DFT (PBEsol) run on tetragonal Ag1 Ru3 (P4/mmm, tetragonal) (remark: without LO-TO splitting) finished: top zone-centre optical mode = 208 cm-1
PET-OMAD-S (machine-learned potential) run on rock-salt ZrB (Fm-3m) (remark: without LO-TO splitting) finished: top zone-centre optical mode = 451 cm-1
PBE+D3(BJ) run on CdCl2-type CdBr₂, at 4 GPa (remark: without LO-TO splitting) finished: top zone-centre optical mode = 173 cm-1
PET-OMAD-S (machine-learned potential) run on ullmannite NiSbS (remark: without LO-TO splitting) finished: top zone-centre optical mode = 292 cm-1
DFT (LDA) run on hexagonal Cu1 S1 (P6₃/mmc, hexagonal) (remark: without LO-TO splitting) finished: top zone-centre optical mode = 292 cm-1 [observed: Cu1 S1 (hexagonal, P63/mmc): highest zone-centre phonon = 474 cm⁻¹ (film, Raman spectroscopy)]
DFT (PBEsol) run on tetragonal O4 Si1 Sn1 (I-4, tetragonal), -3.6% uniaxial strain along [001] (remark: without LO-TO splitting) finished: top zone-centre optical mode = 941 cm-1
AM05 run on tetragonal Ta1 Ti1 W2 (P4mm, tetragonal) (remark: without LO-TO splitting) finished: top zone-centre optical mode = 284 cm-1
DFT (PBEsol) run on InGa3P4 (P-4m2) (remark: without LO-TO splitting) finished: top zone-centre optical mode = 368 cm-1
DFT (PBEsol) run on TaMoC2 (P-6m2) (remark: without LO-TO splitting) finished: top zone-centre optical mode = 733 cm-1
DFT (PBEsol) run on 4H-ZnS (P63mc), started as P63mc (remark: without LO-TO splitting) finished: top zone-centre optical mode = 338 cm-1 [observed: ZnS (F-43m): highest zone-centre phonon = 277.5 cm⁻¹ (16 K, Raman scattering)]
SevenNet-l3i5 (machine-learned potential) run on rhombohedral K1 N3 (R-3m, rhombohedral) (remark: without LO-TO splitting) finished: top zone-centre optical mode = 2180 cm-1 [observed: K1 N3 (I4/mcm): highest zone-centre phonon = 2002 cm⁻¹ (infrared)]
DFT (r2SCAN) run on MoWC (Pmn21) (remark: without LO-TO splitting) finished: top zone-centre optical mode = 692 cm-1
DFT (r2SCAN) run on cubic Hf1 Pd1 Si1 (F-43m, cubic) (remark: without LO-TO splitting) finished: top zone-centre optical mode = 269 cm-1
DFT (PBEsol) run on 3C-SiC (F-43m), +1.2% uniaxial strain along [110] (remark: without LO-TO splitting) finished: top zone-centre optical mode = 788 cm-1 [observed: unstrained SiC (3C (zinc blende), F-43m): highest zone-centre phonon = 797.5 cm⁻¹ (292 K, FTIR reflectance)]
DFT (PBEsol) run on tetragonal In2 N1 P1 (P-4m2, tetragonal) (remark: without LO-TO splitting) finished: top zone-centre optical mode = 431 cm-1
DFT (r2SCAN) run on TaTiGe2Si2 (F222) (remark: without LO-TO splitting) finished: top zone-centre optical mode = 365 cm-1